Computed values

Compound & Symmetry & System & Method & Remark & Result & measured \\
\hline
HfSeTe & P3m1, No. 156 & two-dimensional structure, 1 layer & LDA+SOC & - & electron work function 5.0 eV & - \\
B33 ZrNi & Cmcm & (001) surface, 12.2 Å film & PW91 & doubtful: it includes the strain energy of another functional's geometry & E$_{surf}$ 1.9 J m⁻² & - \\
TaRu$_{3}$ intermetallic & Pm-3m, No. 221 & (111) slab, 8.9 Å film & r2SCAN & - & avg. NN distance r$_{NN}$ 2.627 Å; height difference between the highest and lowest nuclei in the film 6.604 Å; separation of the closest pair of atoms 2.591 Å & - \\
titanium nickel germanide (TiNiGe$_{2}$) & Pmn2$_{1}$, No. 31 & - & r2SCAN+rVV10 & doubtful: it includes the strain energy of another functional's geometry & formation energy -0.3 eV/atom & - \\
scandium aluminum oxide (ScAlO$_{3}$) & R3c, No. 161 & - & PW91 & - & mean atomic volume 10 Å³ per atom & ScAlO3 (Pnma): volume 9.30 Å³/atom (293 K, diffraction) \\
RhCuAl$_{4}$ intermetallic & I422, No. 97 & Ni$_{Rh}$, 1 in 4 & PBEsol & - & energy of substitution 0.8 eV & - \\
ordered Mg$_{0.25}$Cd$_{0.5}$Zn$_{0.25}$Te$_{0.75}$Se$_{0.25}$ & P1, No. 1 & - & PBEsol & - & hole effective mass m$_{h}$* harmonically averaged over directions 0.225 m0; shear modulus (VRH average) 15.73 GPa; modulus of elasticity (Hill average) 42.20 GPa; ω$_{max}$(Γ) of the simulation cell 273.6 cm-1; E$_{mix}$ (ref. MgCd$_{2}$ZnTe$_{4}$ and MgCd$_{2}$ZnSe$_{4}$, both I-4) 7.258 meV atom⁻¹; ν$_{H}$ 0.341 & - \\
roquesite (CuInS$_{2}$) & - & (110) slab, 9.9 Å film & PBEsol+U & - & calculated energy band gap 0.9 eV & bulk CuInS2 (tetragonal, I-42d): band gap 1.5 eV (direct) \\
CuAl$_{3}$ intermetallic & R-3m, No. 166 & (11-20) slab, 7.1 Å film & PBE & - & calculated energy band gap 0.0 eV & - \\
ordered Si$_{2.5}$Ge$_{0.5}$C$_{2}$ & Cm, No. 8 & - & PET-OMAD-S (machine-learned potential) & - & shear modulus (VRH average) 129.8 GPa; modulus of elasticity (Hill average) 311.7 GPa; ν$_{H}$ 0.200; Vickers hardness H$_{V}$ from an empirical formula 19.61 GPa & - \\
Sn4S5Se3 & R3m & Ga substituting for Sn (next to 4 S and 2 Se), 12.5% Ga & WC & doubtful: the moment doesn't fit the electron count, so bands are partly filled on this k-mesh & total spin magnetic moment of the cell 0.760 μ_B; highest spin moment of any atom 0.207 μ_B & - \\
α-Pt$_{2}$Si(100) surface & - & 7.9 Å film & PBE & - & avg. NN distance r$_{NN}$ 2.455 Å; height difference between the highest and lowest nuclei in the film 6.006 Å; separation of the closest pair of atoms 2.431 Å & - \\
TaNbO4 & Pmmm & - & r2SCAN & - & mean atomic volume 12 Å³ per atom & - \\
vacancy-ordered double perovskite Cs$_{2}$SnBr$_{6}$(111) surface & Fm-3m, No. 225 & 18.7 Å film & PBEsol & - & E$_{vac}$ − E$_{CBM}$ 4.8 eV & - \\
zirconium germanide (ZrGe) & Pnma, No. 62 & (001) slab, 10.8 Å film & PBE & - & E$_{surf}$ 1.3 J m⁻² & - \\
PtSSe & P3m1 & - & rev-vdW-DF2 & doubtful & c lattice constant 19.73 Å & - \\
ordered Na$_{0.5}$Li$_{0.5}$Se$_{0.25}$S$_{0.75}$ & P3m1, No. 156 & - & PBE+D3(BJ) & - & average electron effective mass 0.43 m0 & - \\
ReSSe & P-3m1, No. 164 & two-dimensional structure, 4 layers & PBE+D3(BJ) & - & electron work function 4.2 eV & - \\
indium gallium aluminum phosphide (InGaAlP$_{3}$) & C222$_{1}$, No. 20 & (110) slab, 5.3 Å film & PBEsol & - & E$_{vac}$ − E$_{VBM}$ 4.5 eV & - \\
indium gallium selenide (In$_{2}$GaSe$_{4}$) & P3m1, No. 156 & - & PBE+D3(BJ) & - & density of states within about 0.2 eV of the Fermi energy 0.447 states/eV per atom & - \\
vanadium silicide (VSi$_{2}$) & - & (0001)-oriented film, about 10 Å thick & LDA & - & magnetization M 0.1 μB per atom & - \\
MgZn3S4 & P3m1 & (11-20) surface, 3.8 Å film & PET-MAD-S 1.6 (machine-learned potential) & - & E$_{surf}$ 0.5 J m⁻² & - \\
rock-salt SrO & Fm-3m, No. 225 & P$_{O}$, 1 in 16 & AM05 & - & total spin magnetic moment of the cell 0.999 μ_B; highest spin moment of any atom 0.297 μ_B & - \\
SrNi2Ge2 & I4/mmm & (100) surface, 4.2 Å film & PET-MAD-S 1.6 (machine-learned potential) & - & E$_{surf}$ 1.1 J m⁻² & - \\
Ti3N2 & R-3c & (0001) surface, 4.8 Å film & r2SCAN & - & electron work function 4.7 eV & - \\
ZnAl$_{2}$P$_{2}$I$_{2}$ & Fmm2, No. 42 & two-dimensional structure, 1 layer & PBE+D3(BJ) & doubtful & E$_{vac}$ − E$_{CBM}$ 3.4 eV & - \\
chromium boride (CrB) & - & (001)-oriented film, about 7 Å thick, with Fe for the outermost Cr & PBE & - & electron work function 4.7 eV & - \\
Mg3CdS4 & R3m & In substituting for Cd, under -1.5% of biaxial strain in the (111) plane, 1 in 4 & PBEsol & - & unit cell dimension a 7.929 Å; c lattice constant 10.09 Å; mean dopant-site bond length (CN = 4) 2.623 Å; ΔV$_{atom}$/V$_{atom}$ 0.952 % & - \\
magnesium manganese zinc chloride (MgMnZn$_{2}$Cl$_{8}$) & - & two-dimensional structure & PBEsol & - & magnetization M 0.4 μB per atom & - \\
magnesium platinum oxide (Mg$_{2}$Pt$_{3}$O$_{8}$) & R-3m, No. 166 & (0001) slab, 14.5 Å film & PBEsol & - & calculated energy band gap 1.3 eV & - \\
Mg4ZnS3Se2 & Cm & - & PET-OMat-S (machine-learned potential) & - & mean atomic volume 24 Å³ per atom & - \\
BaFe$_{2}$P$_{2}$O$_{8}$(100) surface & P-1, No. 2 & 12.1 Å film & vdW-DF-C09 & - & highest spin moment of any atom 3.599 μ_B & - \\